Calculated properties

| Formula | Symmetry | System | Method | Remark | Result | experimental value |
|---|---|---|---|---|---|---|
| SnLa2O | P4/nmm, tetragonal | (1 0 0)-oriented surface, 9.4 Å thick film | HSE06 hybrid DFT | doubtful: it includes the strain energy of another functional's geometry | surface energy 0.96 J/m² | - |
| GeS2O8 | C2/m, monoclinic | N dopant on an O site (N_O) (site 2 of 3), substitution level 1/24 | r²SCANh | - | theoretical widest gap near the Fermi level 2.650 eV; theoretical gap between filled and empty levels 2.650 eV; net spin moment of the cell 1 μB; largest spin moment on one atom 0.531 μB | - |
| 6H-perovskite Ru2LaBa3O9 | - | - | r²SCAN+D3(BJ) | - | largest spin moment on one atom 0.869 μB | ordered moment 1.4 μB (6-layer polytype, for Ru, 1.6 K, neutron powder diffraction) |
| AlB2-type Zn2Sc | - | (11-20)-oriented surface, 4.3 Å thick film | DFT (PBEsol) | - | density of states within about 0.2 eV of the Fermi level 1.217 states/eV per atom | - |
| Sr2PdAl | R3m | neutral Al-on-Pd antisite, 28-atom cell | r2SCAN meta-GGA | - | mean outward shift of the defect site's first shell of neighbours 0.075 Å; largest shift of a host atom 0.076 Å | - |
| Cu5Ag2Ni | R3m, rhombohedral | - | r2SCAN meta-GGA | doubtful: the k-mesh, or the interpolation on it, may be too coarse | lattice constant a 2.652 Å; lattice constant c 50.84 Å | - |
| TiZrAs | I4/mmm, tetragonal | (1 0 0)-oriented surface, 5.6 Å thick film | HSE06 hybrid DFT | - | density of states within about 0.2 eV of the Fermi level 0.752 states/eV per atom | - |
| SnAlAgSe4 | Imma, orthorhombic | Si dopant on an Al site (Si_Al), substitution level 1/4 | r2SCAN meta-GGA | - | substitution energy 2.20 eV | - |
| IrBa3O7 | P4/mbm, tetragonal | (1 0 0)-oriented surface, 7.8 Å thick film | DFT (PBEsol) | - | work function 4.68 eV | - |
| Mg2BN2Br | C2/c | (010) surface, 9.9 Å film | HSE12s | - | theoretical band gap 3.51 eV | - |
| Al5Ni4Rh | P4/mmm, tetragonal | (1 1 0)-oriented surface, 8.2 Å thick film | HSE06 hybrid DFT | - | theoretical band gap 0.00 eV | - |
| Sn3ZnZr5 | P6_3/mcm, hexagonal | In dopant on a Zn site (In_Zn), substitution level 1/4 | DFT (PBEsol) | - | density of states within about 0.4 eV of the Fermi level 0.699 states/eV per atom | - |
| In2CdSeTe3 | P1, triclinic | neutral Te on the Cd site (Te_Cd), 35-atom supercell, referenced to the pure elements | optB88-vdW | doubtful: it includes the strain energy of another functional's geometry | formation energy 2.17 eV | - |
| rhombohedral tetraaluminium tricarbide | - | Cu dopant on an Al site (Cu_Al) (site 2 of 2), substitution level 1/16 | HSE06 hybrid DFT | - | theoretical widest gap near the Fermi level 2.116 eV; theoretical gap between filled and empty levels 0.000 eV; largest spin moment on one atom 0.308 μB | undoped Al4C3 (R-3m): band gap 2.3 eV (single crystal, optical absorption) |
| Ca5Zn3 | Fmmm | Mg substituting for Zn (site 2 of 3), 1 in 12 | HSEsol+SOC | - | density of states within about 0.4 eV of the Fermi level 0.674 states/eV per atom | - |
| PtSnHfSe6 | Cm, monoclinic | - | rVV10 | - | formation energy -0.62 eV per atom | - |
| NbSn4S6Se4 | P3m1 | Cl substituting for S (site 2 of 6), 1 in 24 | r²SCAN+D3(BJ) | - | density of states within about 0.4 eV of the Fermi level 0.238 states/eV per atom | - |
| Au2Rb4O | C2/m, monoclinic | (0 1 0)-oriented surface, 4.3 Å thick film | vdW-DF-cx | - | electron affinity 0.58 eV | - |
| PdCrP | - | (10-10)-oriented film, thickness ~11 Å, Mo replacing the outermost Cr atoms | r2SCAN meta-GGA | doubtful | magnetic moment 0.61 μB per atom | - |
| CdCu2SiS2Te2 | C2, monoclinic | Cl dopant on a Te site (Cl_Te), substitution level 1/8 | HSE06 hybrid DFT | doubtful: it includes the strain energy of another functional's geometry | substitution energy 0.68 eV | - |
| YCuSTe | P21/c | - | SevenNet-0+D3(BJ) (machine-learned potential) | without LO-TO splitting | highest zone-center phonon 285 cm⁻¹ | - |
| ZnFe4W | F-43m, cubic | neutral Fe vacancy (V_Fe), cell size N_atoms = 24 | r2SCAN meta-GGA | - | density of states within about 0.4 eV of the Fermi level 0.656 states/eV per atom; spin polarisation near the Fermi level -5.26 %; net spin moment of the cell 29.4 μB; largest spin moment on one atom 2.559 μB | - |
| Au6PdTi | C2/m, monoclinic | Cd dopant on a Pd site (Cd_Pd), substitution level 1/4 | BEEF-vdW | doubtful: it includes the strain energy of another functional's geometry | substitution energy -0.15 eV | - |
| Al4Fe2Sc | I4/mmm, tetragonal | Ge dopant on an Al site (Ge_Al), substitution level 1/16 | HSE06 hybrid DFT | - | density of states within about 0.4 eV of the Fermi level 0.380 states/eV per atom; spin polarisation near the Fermi level -17.96 %; net spin moment of the cell 19.53 μB; largest spin moment on one atom 2.874 μB | - |